{"formula": "L12 NiFe3", "xc": "r2SCAN", "density of states within about 0.2 eV of the Fermi level [states/eV per atom]": 0.995, "spin polarisation near the Fermi level [%]": -74.75, "largest spin moment on one atom [μB]": 2.877}
{"formula": "AuGaS2", "sg": "P3m1", "case": "on the lattice of AuInS2", "xc": "PBEsol", "mean distance to the nearest neighbour [Å]": 2.399, "mean distance from the Ga site to its 4 nearest neighbours [Å]": 2.469}
{"formula": "Sn2CGe", "sg": "Pmm2", "xc": "PET-OMAD-S (machine-learned potential)", "formation energy [eV/atom]": 0.58}
{"formula": "Ti2Y2O3S3", "sg": "P-4m2", "xc": "PBEsol", "remark": "doubtful", "net magnetic moment [μB/atom]": 0.08}
{"formula": "wurtzite BeTe", "xc": "HSE06", "calculated smallest direct gap [eV]": 3.544, "experiment": "BeTe (zinc blende, F-43m): smallest direct gap = 4.1 eV (300 K, optical reflection)"}
{"formula": "TiZr3SSe7", "sg": "P3m1", "xc": "PBE+D3(BJ)", "volume [Å³/atom]": 23.0}
{"formula": "corundum-type In2O3", "sg": "R-3c", "xc": "r2SCAN", "remark": "doubtful: it includes the strain energy of another functional's geometry", "formation energy [eV/atom]": -1.82, "experiment": "formation enthalpy = -925.92 kJ/mol (α, 298 K)"}
{"formula": "Si2CO6", "sg": "C2", "case": "+2% uniaxial deformation along [010]", "xc": "PBE", "longest distance from O to its first shell of neighbours [Å]": 1.625, "mean transverse strain [%]": -0.525}
{"formula": "Cs2Se", "sg": "P21/c", "xc": "PBE", "shortest distance from Cs to another atom [Å]": 3.572}
{"formula": "CoO (cobalt oxide)", "sg": "R3m", "case": "ε_biax = -3% in the (0001) plane, all other strains zero", "xc": "rigid-ion Morse (force field)", "remark": "doubtful", "energy relative to the unstrained cell [meV/atom]": 19.97, "mean in-plane stress, positive in tension [GPa]": -9.480}
{"formula": "Sn2SSe", "sg": "Pmn21", "xc": "LDA", "formation energy [eV/atom]": -0.57}
{"formula": "AsGa2AlN4", "sg": "P-4m2", "case": "at 6 GPa", "xc": "PBEsol", "volume [Å³/atom]": 11.7}
{"formula": "Pb2CuWO6 (lead copper tungsten oxide)", "sg": "I4/m", "case": "+3% uniaxial deformation along [001]", "xc": "PW91", "remark": "doubtful: the run may have ended in a false, metastable or unconverged electronic or spin state", "net magnetic moment [μB/atom]": 0.00}
{"formula": "Mg2PBr", "sg": "R3m", "xc": "PBE0", "calculated band gap [eV]": 1.86}
{"formula": "InAuB2C2", "sg": "P-3m1", "case": "under an applied pressure of 3 GPa", "xc": "PBEsol", "lattice constant a [Å]": 2.792, "lattice constant c [Å]": 9.738, "density [g/cm³]": 9.028, "mean distance to the nearest neighbour [Å]": 2.006, "mean distance from the Au site to its 18 nearest neighbours [Å]": 2.811}
{"formula": "Sc2InHf2N5", "sg": "R-3m", "case": "at 6 GPa", "xc": "PBE", "volume [Å³/atom]": 12.6}
{"formula": "Cu2AlGaS4 (copper aluminum gallium sulfide)", "sg": "I-4", "case": "ε_biax = -3% in the (001) plane, all other strains zero", "xc": "PBE", "hole mass (harmonic mean over directions) [m_e]": 0.538, "energy relative to the unstrained cell [meV/atom]": 19.33, "mean in-plane stress, positive in tension [GPa]": -5.842}
{"formula": "Li2BiSbS4", "sg": "Pmma", "case": "at 1 GPa", "xc": "PBE", "lattice constant a [Å]": 5.556, "lattice constant b [Å]": 5.354, "lattice constant c [Å]": 11.14, "density [g/cm³]": 4.738, "mean distance to the nearest neighbour [Å]": 2.677, "shortest distance from Bi to its first shell of neighbours [Å]": 2.677}
{"formula": "CdBaC2O6", "sg": "R-3m", "xc": "HSE06@PBE", "calculated smallest direct gap [eV]": 4.847}
{"formula": "Lu2TaNbO8", "sg": "C2", "xc": "PBE", "density [g/cm³]": 8.691, "mean distance to the nearest neighbour [Å]": 1.960, "lattice constant a [Å]": 6.976, "lattice constant b [Å]": 10.88, "lattice constant c [Å]": 5.057, "β of the conventional cell [°]": 131.5}
{"formula": "Fe7Ni", "sg": "P-6m2", "xc": "PBEsol", "density of states within about 0.2 eV of the Fermi level [states/eV per atom]": 1.245, "spin polarisation near the Fermi level [%]": -4.35, "largest spin moment on one atom [μB]": 1.015}
{"formula": "NiAs-type TiSb", "xc": "r2SCAN", "volume [Å³/atom]": 22.0, "experiment": "volume = 22.91 Å³/atom (diffraction)"}
{"formula": "CaZn3O4 (calcium zinc oxide)", "sg": "Cm", "xc": "PBE", "volume [Å³/atom]": 13.7}
{"formula": "MoTe2 (molybdenum telluride)", "case": "two-dimensional (2D) nanosheet", "xc": "rSCAN", "mean in-plane Young's modulus of the sheet [N/m]": 82.94}